eriochalcite (CuCl2·2H2O): calculated and measured properties

Density
- expt.: 2.51 g/cm³ (orthorhombic, 298 K)
- calculated, r2SCAN+D3(BJ): 2.669 g/cm³
- calculated, r2SCAN+rVV10: 2.65 g/cm³
- calculated, r2SCAN+U+rVV10: 2.66 g/cm³

Volume
- expt.: 12.34 Å³/atom (diffraction)
- expt.: 12.48 Å³/atom (diffraction)
- calculated, PET-OMat-S+D3(BJ) (machine-learned potential): 11.81 Å³/atom
- calculated, r2SCAN+U+rVV10: 11.83 Å³/atom
- calculated, r2SCAN+rVV10: 11.87 Å³/atom
- calculated, r2SCAN+D3(BJ): 11.78 Å³/atom
- calculated, rev-vdW-DF2: 12.16 Å³/atom

Formation energy
- expt.: -821.3 kJ/mol for CuH4Cl2O2, or -0.9458 eV/atom (formation enthalpy, 298 K, quoted from the National Bureau of Standards tables)
- calculated, r2SCAN+U+rVV10: -0.978 eV/atom
- calculated, r2SCAN+rVV10: -0.981 eV/atom